{"formula": "RhIrO4", "sg": "No. 65", "case": "at a pressure of 8 GPa", "xc": "PBEsol", "remark": "without LO-TO splitting", "ω_max(Γ) [cm-1]": 790}
{"formula": "MoVS2Se2", "sg": "No. 156", "case": "under biaxial strain of -2.4% in the (0001) plane", "xc": "PBE+D3(BJ)", "V/N [Å^3/atom]": 17.4}
{"formula": "BaInAs", "sg": "P3m1", "xc": "PBE", "hole eff. mass (directional harmonic avg.) [m0]": 0.249, "GH [GPa]": 17.57, "aggregate Young's modulus Y (VRH) [GPa]": 44.95, "second-order elastic constant C11 [GPa]": 61.13, "second-order elastic constant C12 [GPa]": 19.94}
{"formula": "Sc5BN6", "sg": "No. 156", "xc": "PET-MAD-S 1.6 (machine-learned potential)", "formation energy from the elements [eV/atom]": -1.56}
{"formula": "Hg2TeS", "sg": "No. 69", "case": "at a pressure of 4 GPa", "xc": "PBEsol", "cell length a [Å]": 7.279, "b lattice parameter [Å]": 8.822, "c-axis lattice parameter [Å]": 11.45, "ρ_calc [g/cm³]": 10.13, "mean nearest-neighbour distance [Å]": 2.713, "average Hg-site bond length (first coordination sphere) [Å]": 3.221}
{"formula": "Si2CGe", "sg": "No. 160", "case": "under biaxial strain of +3% in the (0001) plane", "xc": "PBEsol", "calculated energy band gap [eV]": 0.00}
{"formula": "AuBe5-type ZrNi5", "sg": "F-43m", "case": "+1.2% biaxial strain in the (111) plane", "xc": "SevenNet-l3i5 (machine-learned potential)", "V/N [Å^3/atom]": 12.7}
{"formula": "SnS2", "sg": "Fd-3m", "xc": "PBEsol", "V/N [Å^3/atom]": 23.1}
{"formula": "Ta2NS", "sg": "No. 38", "case": "uniaxial strain ∥ [010]: -1.2%", "xc": "PBEsol", "near-Fermi-level density of states (DOS, window half-width ≈ 0.4 eV) [states/eV per atom]": 0.430, "E_strained − E_unstrained [meV atom⁻¹]": 1.420, "applied uniaxial stress (σ > 0 for tension) [GPa]": -2.674}
{"formula": "WSiC2", "sg": "No. 8", "case": "uniaxial strain ∥ [100]: +1%", "xc": "PBE", "remark": "doubtful: the average over energy may be far from the value at the Fermi level itself, and can even change the other way", "near-Fermi-level density of states (DOS, window half-width ≈ 0.4 eV) [states/eV per atom]": 0.339}
{"formula": "ScInO3", "sg": "R-3", "xc": "WC", "formation energy from the elements [eV/atom]": -2.68}
{"formula": "rocksalt LiH", "case": "uniaxial strain ∥ [111]: -2%", "xc": "PET-MAD-S 1.6+D3(BJ) (machine-learned potential)", "V/N [Å^3/atom]": 7.5, "experiment": "unstrained LiH (Fm-3m): volume 8.45 Å³/atom (diffraction)"}
{"formula": "hexagonal Lu2O3", "case": "under biaxial strain of +0.75% in the (0001) plane", "xc": "PBEsol", "E_strained − E_unstrained [meV atom⁻¹]": 1.190, "mean biaxial stress (tension positive) [GPa]": 2.231}
{"formula": "fcc Pt", "xc": "r²SCAN", "bulk modulus K [GPa]": 272, "experiment": "bulk modulus 277 GPa (isothermal)"}
{"formula": "HfCrAl", "sg": "No. 6", "xc": "PBE", "largest single-site spin moment (m_max) [Bohr magnetons]": 1.850}
{"formula": "NdO2", "sg": "Fm-3m", "case": "at 4 GPa", "xc": "HSEsol", "largest single-site spin moment (m_max) [Bohr magnetons]": 2.579}
{"formula": "Hg4SeTe3", "sg": "No. 215", "case": "uniaxial strain ∥ [111]: -2.4%", "xc": "PBE", "V/N [Å^3/atom]": 35.0}
{"formula": "FeMnPtNi", "sg": "No. 10", "xc": "SevenNet-0 (machine-learned potential)", "remark": "not the ground state; without LO-TO splitting", "ω_max(Γ) [cm-1]": 265}
{"formula": "TaAs", "sg": "P-6m2", "xc": "revTPSS", "near-Fermi-level density of states (DOS, window half-width ≈ 0.2 eV) [states/eV per atom]": 0.137}
{"formula": "NbWO4", "sg": "No. 119", "xc": "vdW-DF-C09", "formation energy from the elements [eV/atom]": -2.43}
{"formula": "wurtzite GaN", "sg": "P63mc", "xc": "GFN1-xTB (tight binding)", "remark": "without LO-TO splitting", "ω_max(Γ) [cm-1]": 461, "experiment": "highest zone-centre phonon 692 cm⁻¹ (300 K, inelastic x-ray scattering)"}
{"formula": "Na4TiP2O9", "sg": "No. 67", "case": "uniaxial strain ∥ [001]: +1%", "xc": "PBEsol", "cell length a [Å]": 7.005, "b lattice parameter [Å]": 15.51, "c-axis lattice parameter [Å]": 7.683, "ρ_calc [g/cm³]": 2.751, "mean nearest-neighbour distance [Å]": 1.779, "shortest center-to-vertex distance in the P coordination polyhedron [Å]": 1.526}
{"formula": "Ni2AgGe", "sg": "Fm-3m", "case": "on the lattice of Ni2ZnGe", "xc": "PBE", "near-Fermi-level density of states (DOS, window half-width ≈ 0.2 eV) [states/eV per atom]": 0.504, "⟨vF⟩ [10⁵ m/s]": 6.391, "largest single-site spin moment (m_max) [Bohr magnetons]": 0.000}
{"formula": "SnGe", "sg": "Cm", "case": "+0.5% biaxial strain in the (001) plane", "xc": "PBE", "cell length a [Å]": 6.205, "b lattice parameter [Å]": 5.644, "c-axis lattice parameter [Å]": 11.03, "ρ_calc [g/cm³]": 6.582, "mean nearest-neighbour distance [Å]": 2.773, "shortest center-to-vertex distance in the Ge coordination polyhedron [Å]": 2.688}
{"formula": "B27 TiSi", "case": "uniaxial strain ∥ [001]: +2%", "xc": "PBEsol", "near-Fermi-level density of states (DOS, window half-width ≈ 0.2 eV) [states/eV per atom]": 0.321, "E_strained − E_unstrained [meV atom⁻¹]": 5.022, "applied uniaxial stress (σ > 0 for tension) [GPa]": 5.532}
{"formula": "cubic TaC", "xc": "PBE", "cell length a [Å]": 4.477, "ρ_calc [g/cm³]": 14.28, "mean nearest-neighbour distance [Å]": 2.239, "shortest center-to-vertex distance in the Ta coordination polyhedron [Å]": 2.239, "longest Ta bond length in the first coordination shell [Å]": 2.239, "experiment": "a = 4.454 Å (NaCl type, powder, 300 K, X-ray diffraction), density 14.5 g/cm³ (cubic, 293 K)"}
{"formula": "SrInBi", "sg": "No. 194", "case": "in the unit cell of SrAgBi", "xc": "PBE", "mean nearest-neighbour distance [Å]": 3.102, "mean distance between the indium site and the 3 closest atoms [Å]": 2.853}
{"formula": "B2 CoGa", "sg": "No. 221", "case": "ε_biax = +3% in the (110) plane, all other strains zero", "xc": "SevenNet-0 (machine-learned potential)", "E_strained − E_unstrained [meV atom⁻¹]": 24.49, "mean biaxial stress (tension positive) [GPa]": 9.780}
{"formula": "TaMnRuAl", "sg": "No. 216", "case": "under biaxial strain of -0.5% in the (001) plane", "xc": "vdW-DF-cx", "V/N [Å^3/atom]": 13.8}
{"formula": "CrFe2", "sg": "No. 69", "xc": "PBEsol", "remark": "not the ground state", "magnetization M [μB/atom]": 1.28}
{"formula": "Al3P2As", "sg": "No. 156", "xc": "GFN1-xTB (tight binding)", "GH [GPa]": 34.43, "aggregate Young's modulus Y (VRH) [GPa]": 88.65, "second-order elastic constant C11 [GPa]": 123.4, "second-order elastic constant C12 [GPa]": 46.53, "second-order elastic constant C13 [GPa]": 38.42, "second-order elastic constant C33 [GPa]": 131.4}
{"formula": "SrSi2", "sg": "R-3m", "xc": "MACE-MPA-0 (machine-learned potential)", "bulk modulus K [GPa]": 57, "experiment": "SrSi2 (SrSi2 type, P4332): bulk modulus 50.3 GPa"}